Calculated properties

YLaO3 [P3m1]
functional: GW (G0W0@PBE)
calculated VBM–CBM gap: 5.7 eV

HfSe2 [Pa-3]
functional: HSE06
remark: doubtful: the step to a band edge, which was taken from another method's bands, may not hold here
calculated VBM–CBM gap: 0.6 eV
measured: HfSe2 (P-3m1): band gap 1.1 eV

Sr2ZrHfO6 [I4/m]
functional: PBE
calculated VBM–CBM gap: 4.0 eV

Ni2CdO4 [Fd-3m], under biaxial strain of +1.5% in the (110) plane
functional: PBEsol
calculated VBM–CBM gap: 0.0 eV

Al2SeS [Pmn21], -0.5% uniaxial strain along [001]
functional: GW (G0W0@PBE)
calculated VBM–CBM gap: 2.6 eV

Sn2HfS3Se3 [P3m1], constrained to the TiSn2S3Se3 lattice
functional: PBE+D3(BJ)
calculated VBM–CBM gap: 0.5 eV

Mg3Zn4O7 [R3m], +2% biaxial strain in the (11-20) plane, other dimensions held
functional: PBE
calculated VBM–CBM gap: 1.0 eV

24R-SiC [R3m], under biaxial strain of +3% in the (0001) plane
functional: mBJ
calculated VBM–CBM gap: 2.5 eV
measured: unstrained SiC (24-layer polytype, R3m): band gap 2.73 eV (optical)

HfSi3O8 [Fmm2], external pressure of 1.5 GPa
functional: PBE
calculated VBM–CBM gap: 4.9 eV

HgCd3S2Se2 [Pmm2], under biaxial strain of +1.5% in the (100) plane
functional: PBE
calculated VBM–CBM gap: 0.2 eV

zinc-blende ZnSe
functional: GW (G0W0@PBE)
calculated VBM–CBM gap: 1.8 eV
measured: band gap 2.7 eV (p-type)

Li16Sb2N8O [R-3], external pressure of 9 GPa
functional: PBE
calculated VBM–CBM gap: 2.8 eV

Ta5C2N3 [R-3m]
functional: PBE
calculated VBM–CBM gap: 0.0 eV

MnCaLi3N3 [R-3]
functional: HSE06
calculated VBM–CBM gap: 2.7 eV
measured: band gap 1.19 eV (powder, diffuse reflectance)

W2Mo2SSe7 [P3m1], -1% biaxial strain in the (0001) plane
functional: PBE0@PBE
calculated VBM–CBM gap: 1.8 eV

MnBaSb2 [I4/mmm]
functional: r2SCAN
calculated VBM–CBM gap: 0.0 eV